Calculated properties

Calculations on ordered HfGe0.5Si0.5O4 (Cmm2) ([001], [100] shear strain component = +1.8%) with DFT (PBE) yield a hole conductivity effective mass (directional harmonic mean) of 2.110 m0.
With MACE-MPA-0+D3(BJ) (machine-learned potential), we obtain for disodium peroxide (P-62m) a formation energy from the elements of -1.31 eV/atom. Measurements on it find a formation enthalpy of -1.324 eV/atom (298 K).
With SCAN, we obtain for lithium gallium ditelluride (R-3m) a near-Fermi-level density of states (DOS, window half-width ≈ 0.2 eV) of 0.290 states/eV per atom and a mean Fermi speed of 4.626 10⁵ m/s.
Calculations on a sheet of BiSbTe3 with DFT (LDA) yield a conduction band minimum below the vacuum level of 4.58 eV.
With DFT (PBE), we obtain for delta′-niobium mononitride a bulk elastic modulus of 306 GPa. As measured, NbN (hexagonal epsilon-NbN, P63/mmc) has a bulk modulus of 373.3 GPa (ceramic, 300 K, ultrasonic interferometry).
With DFT (PBEsol), we obtain for Ge3Si (P-4m2) a calculated lowest direct bandgap of 0.443 eV.
With DFT (PBEsol), we obtain for Ga7PAs6 (R3) (remark: without LO-TO splitting) a highest optical phonon frequency at Γ of 348 1/cm.
Calculations on Cs2ZnS2 (Ibam) ((001) plane strained biaxially by +1.5%) with DFT (LDA) yield a calculated lowest direct bandgap of 2.748 eV.
With DFT (PBE), we obtain for diamond cubic elemental tin a V/N of 36.7 Å^3/atom. When Sn (Fd-3m) is measured, the volume is 34.19 Å³/atom (diffraction).
With r2SCAN+rVV10, we obtain for CoNi3Si8 (Pmmm) a calculated band gap of 0.00 eV.
With HSE06@PBE, we obtain for InAlO3 (Cm) a calculated band gap of 3.35 eV.
With DFT (r2SCAN), we obtain for Cs2MnSnTe4 (Fddd) (+3.6% uniaxial strain along [010]) an average electron effective mass of 0.31 m0.
Calculations on cobalt metal (Fm-3m) with WC+SOC (remark: doubtful) yield a near-Fermi-level density of states (DOS, window half-width ≈ 0.4 eV) of 2.295 states/eV per atom.
Calculations on fluorite hafnium dioxide with PW91 yield a calculated band gap of 3.89 eV. In the lab, HfO2 (phase not stated) shows a band gap of 5.8 eV.
Calculations on Sr3GeSe (P3m1) with DFT (PBEsol) yield an average electron effective mass of 0.17 m0.
With DFT (PBE), we obtain for Mg7MnAs4 (P-42m) (at p = 1 GPa) (remark: doubtful) a magnetization M of 0.24 μ_B/atom.